Calculated properties

Q: What does rigid-ion Morse (force field) give for Al4MgO8Zn (F-43m, No. 216)?
A: The transverse elastic wave velocity in the polycrystal is 4.502 km s⁻¹ and the Debye temperature derived from elastic moduli is 713.2 K.

Task: estimate the vdW-DF2 result for Ge substituting for C in Ti2CN (P4/mmm) (1 in 8) (remark: doubtful: it includes the strain energy of another functional's geometry).
Answer: ΔE_sub 4.57 eV

Q: What does PBE+D3(BJ) give for a sheet of WMoTe4 (Pm) (1 layer)?
A: The average nearest-neighbor distance is 2.735 Å, the separation of the outermost nuclei along the surface normal is 4.160 Å, the unit-cell edge length a is 3.425 Å and the b lattice parameter is 6.273 Å.

Task: estimate the DFT (PBEsol) result for Se2SnSr(11-20) (R-3m, No. 166) (8.8 Å film) (remark: doubtful: it includes the strain energy of another functional's geometry).
Answer: E_surf 0.46 J m-2

Q: What does LAK give for an O_{C} center in CNb2Sn MAX phase (P6_3/mmc, No. 194) (25% O)?
A: The density of states within about 0.4 eV of the Fermi energy is 0.462 states/eV per atom.

Task: estimate the PBE+D3(BJ) result for HfS4Se2Zr2 (Cm, No. 8).
Answer: bulk modulus B 38 GPa

Task: estimate the DFT (PBE) result for the (0001) face of gray antimony (Sb) (7.4 Å film) (remark: doubtful: the k-mesh, or the interpolation on it, may be too coarse).
Answer: density of states within about 0.2 eV of the Fermi energy 0.093 states/eV per atom

Q: What does DFT (PBEsol) give for 1T-PtTe2(10-10) (3.5 Å film)?
A: The electron affinity χ is 4.28 eV.

Q: What does DFT (PBE) give for antifluorite Ir2P(111) (16.1 Å film)?
A: The average nearest-neighbor distance is 2.403 Å, the slab thickness d between the centres of the outermost atoms is 14.32 Å and the shortest interatomic contact is 2.389 Å.

Task: estimate the r2SCAN meta-GGA result for AgAu3Na4Se2Te2 (Fmm2, No. 42).
Answer: mean atomic volume 23.4 Å³ per atom

Task: estimate the AM05 result for Mg4SSeTe2 (Pm).
Answer: mean atomic volume 29.4 Å³ per atom

Q: What does r2SCAN meta-GGA give for AlGa2N3 (Cm, No. 8)?
A: The calculated maximum bandgap in the neighbourhood of the Fermi energy is 2.982 eV and the calculated energy gap between occupied and unoccupied states is 2.982 eV.
In experiments on AlGa2N3 (alloy, P63mc), the band gap is 4.09 eV (film, photoluminescence peak).

Task: estimate the DFT (PBE) result for CaF2-type NiSi2(110) (7.6 Å film).
Answer: workfunction 4.50 eV
As measured, NiSi2 (Fm-3m) has a work function of 5.03 eV.

Task: estimate the DFT (PBEsol) result for the (100) surface of W4Mo (C2/m) (19.3 Å film).
Answer: E_surf 3.84 J m-2

Q: What does r2SCAN+D3(BJ) give for a Te_{Se} center (next to 3 W) in S3SeTaW (P3m1, No. 156) (1 in 6)?
A: The density of states within about 0.4 eV of the Fermi energy is 0.327 states/eV per atom.

Q: What does PET-OMat-S+D3(BJ) (machine-learned potential) give for a Ru_{Ge}^× center in GeRu (Pm-3m, No. 221) (32-atom cell, Ru-rich)?
A: The energy of formation is 1.28 eV.